1. ZrGeTe4 (space group Cmc21): r2SCAN+D4 volume 30.4 Å³ per atom; vs experiment: volume 29.04 Å³/atom (150 K, diffraction)
2. Li2S (space group Fm-3m): HSE06+D3 volume 14.1 Å³ per atom; vs experiment: volume 15.62 Å³/atom (diffraction)
3. AgGaTeSe (space group I212121): r2SCAN volume 27.7 Å³ per atom
4. Pr2Ti2O5S2 (space group I4/mmm): r2SCANh volume 15.8 Å³ per atom
5. kesterite Cu2ZnSiTe4: HSE06 volume 26.9 Å³ per atom
6. NbBr2Cl2 (space group Immm): HSE06+D3 volume 25.9 Å³ per atom
7. Ta4Nb4W (space group I4/mmm): r2SCAN volume 17.7 Å³ per atom
8. CuGaSeS (space group Cc): HSE06 volume 20.5 Å³ per atom
9. Sc2HfN (space group P6_3/mmc): r2SCAN volume 17.4 Å³ per atom
10. Y4CdIn3 (space group P4/mmm): r2SCAN volume 26.4 Å³ per atom
11. Co2Si (space group Pnma): r2SCAN volume 10.4 Å³ per atom; vs experiment: volume 10.89 Å³/atom (diffraction)
12. Ni2Ge3O8 (space group C2/m): r2SCAN+U volume 10.2 Å³ per atom
13. SrGaTaO5 (space group C2/c): HSE06 volume 13.7 Å³ per atom
14. SiAs4Se8 (space group C2): r2SCAN+rVV10 volume 36.5 Å³ per atom
15. Ag2CuFeO4 (space group P2/m): r2SCAN+U volume 12.1 Å³ per atom
16. Ga2TeS2 (space group I41md): r2SCAN volume 26.1 Å³ per atom